{"compound": "Mg₂CdZnSe₄", "space_group": "I4̄2m", "method": "MACE-MPA-0 (machine-learned potential)", "bulk modulus K [GPa]": 46}
{"compound": "MoPd₂Au₂", "space_group": "P3̄m1", "method": "HSE12s", "theoretical bandgap [eV]": 0.00}
{"compound": "VMnCoSi", "space_group": "F4̄3m", "system": "Ti_V, 1-in-8 replacement", "method": "r²SCAN", "remark": "doubtful", "D(E) averaged from about 0.4 eV below to about 0.4 eV above EF [states/eV per atom]": 0.471, "DOS spin polarization near EF [%]": 93.12, "M_tot per cell [Bohr magnetons]": 7.001, "maximum local spin moment [Bohr magnetons]": 1.111}
{"compound": "Hf₃ZrZn₂In₅", "space_group": "Pm", "method": "r2SCAN+SOC", "formation enthalpy [eV atom⁻¹]": -0.29}
{"compound": "Ca₂Pt₄NiGe₃", "space_group": "P4̄m2", "system": "Ge_Pt× (site 3 of 3), 30-atom supercell, referenced to the pure elements", "method": "HSE", "remark": "doubtful: it includes the strain energy of another functional's geometry", "defect formation enthalpy ΔHf [eV]": 1.02}
{"compound": "Ge₂STe", "space_group": "Pmc2₁", "method": "DFT-LDA", "theoretical largest gap near EF [eV]": 0.754, "theoretical energy of the lowest unoccupied state relative to the highest occupied state [eV]": 0.754}
{"compound": "Fe₃S₄", "space_group": "C2/m", "method": "r²SCAN", "D(E) averaged from about 0.4 eV below to about 0.4 eV above EF [states/eV per atom]": 0.472, "DOS spin polarization near EF [%]": -0.47, "maximum local spin moment [Bohr magnetons]": 1.666, "measured": "Fe3S4 (Fd-3m): ordered moment = 3 μB (for Fe, 10 K, neutron powder diffraction)"}
{"compound": "Bi2Sb3GaTe9", "space_group": "Cm", "system": "sheet, 1 layer", "method": "r2SCAN+D3(BJ)", "remark": "doubtful", "E_vac − E_VBM [eV]": 5.16}